Computed values

* HInO$_{2}$(110) (Pmn2$_{1}$, #31), 13.6 Å thick film: revPBE+D3(BJ) computed energy band gap 1.38 eV; vs expt.: HInO2 (Pmn21): optical gap = 3.7 eV (at an unstated temperature, by diffuse reflectance, on a powder)
* WGeSi(100) (I4mm, #107), 11.4 Å thick film: PBEsol average nearest-neighbor distance 2.594 Å, film thickness (nucleus to nucleus) 9.983 Å, min. internuclear distance 2.507 Å
* Pt$_{2}$S$_{2}$SeTe(010) (Cm, #8), 7.5 Å thick film: r2SCAN WF 5.19 eV
* orthorhombic calcium dichloride(010) (Pnnm, #58), 13.0 Å thick film: r2SCAN electron affinity χ 2.22 eV
* SnGeBi4Te8 (Cm): r²SCAN+D3(BJ) lattice parameter a 28.55 Å, lattice parameter b 4.360 Å, lattice parameter c 7.556 Å, crystal density 7.260 g/cm^3, average nearest-neighbor distance 3.022 Å, conventional unit cell angle β 95.08 degrees
* zincblende gallium monophosphide(110), 7.7 Å thick film: MS2 computed minimum direct energy gap 2.115 eV; vs expt.: bulk GaP (F-43m): smallest direct gap = 2.9 eV (0 K)
* WMoTe$_{4}$ (P$\bar{6}$m2, #187), Li$_{i}$ (q = 0), 24-atom host supercell, chemical potentials taken from the elemental phases: rev-vdW-DF2 ΔE$_{f}$ -0.03 eV
* ZrSnSiGeO$_{8}$ (Pmmm, #47): r2SCAN hole effective mass (harmonic mean over directions) 2.180 mₑ
* BiSbSe$_{2}$Te, nanosheet: HSE06@PBE computed energy band gap 1.37 eV
* AgSn$_{2}$(110) (I4/mmm, #139), 4.6 Å thick film: PBE computed energy band gap 0.00 eV
* Ti$_{2}$NbAl$_{3}$ (P$\bar{3}$m1, #164): PBEsol compression modulus 123 GPa
* BiSbBr6 (C2), sheet, 2 layers: PBE+D3(BJ) average nearest-neighbor distance 2.836 Å, z$_{max}$ − z$_{min}$ of the atomic positions 9.790 Å, average interlayer distance d 6.455 Å
* B$_{2}$AsSb(11$\bar{2}$0) (R3m, #160), 5.3 Å thick film: LDA average nearest-neighbor distance 2.067 Å, film thickness (nucleus to nucleus) 4.108 Å, min. internuclear distance 1.997 Å
* SiGeS$_{4}$O$_{12}$ (P$\bar{1}$, #2): SevenNet-l3i5 (machine-learned potential) volume per atom 13.6 Å³/atom
* PtNi$_{4}$ (C2/m, #12): PBEsol min. internuclear distance 2.436 Å
* SnBiSbTe4 (R3m), sheet, 2 layers: r²SCAN+rVV10 (remark: doubtful) ionization energy 4.84 eV